First-principles data

TaRuIrCo [No. 47], ε = +3.6% along [010], all other strain components zero | GGA-PBE | density of states within about 0.2 eV of the Fermi level 0.914 states/eV per atom | mean Fermi velocity 3.649 10⁵ m/s | energy relative to the unstrained cell 21.91 meV/atom | uniaxial stress, positive in tension 13.44 GPa
Ta5NbN6 [No. 8] | RPBE | computed band gap 0.00 eV
AgGaS2 (silver thiogallate) [No. 31] | LDA | volume 20.7 Å³ per atom [experiment: AgGaS2 (I-42d): volume = 21.15 Å³/atom (diffraction)]
SrAl2ZrO6 [R32] | SevenNet-0 (machine-learned potential) | formation energy -3.02 eV per atom
ordered Ta1.5Nb1.5VN4 [No. 156], (0001)-plane biaxial strain: -2.4% | GGA-PBEsol | lattice constant a 2.820 Å | lattice constant c 22.64 Å | density 11.03 g/cm³ | mean distance to the nearest neighbour 2.143 Å | shortest distance from N to its first shell of neighbours 2.074 Å | longest distance from N to its first shell of neighbours 2.188 Å
HfSSe, sheet | HSE06@PBE | ionization potential 6.30 eV
Mg2ZnO3 [I4/mmm], -1.6% biaxial strain in the (001) plane | GGA-PBEsol | lowest optical phonon at the zone centre (negative if imaginary) 164.8 cm⁻¹ | mean electronic relative permittivity 3.805 | long-wavelength refractive index (mean over directions) 1.951 | birefringence (extraordinary less ordinary index) -0.009
TaSiC2 [No. 156], at p = 3 GPa | GGA-PBEsol | density of states within about 0.4 eV of the Fermi level 0.304 states/eV per atom
ordered Ge0.1Si0.9 [No. 160], (0001)-plane biaxial strain: +3% | LDA | volume 21.0 Å³ per atom
Cd5HgS2Se4 [No. 156] | GGA-PBE | volume 28.7 Å³ per atom
TaMoN2 [No. 164] | LAK | density of states within about 0.2 eV of the Fermi level 0.418 states/eV per atom | mean Fermi velocity 5.950 10⁵ m/s
TiSn2PtS8 [No. 10], [100] axis strained uniaxially by -2.25% | PBE+D3(BJ) | longest distance from Pt to its first shell of neighbours 2.399 Å | mean transverse strain 0.807 %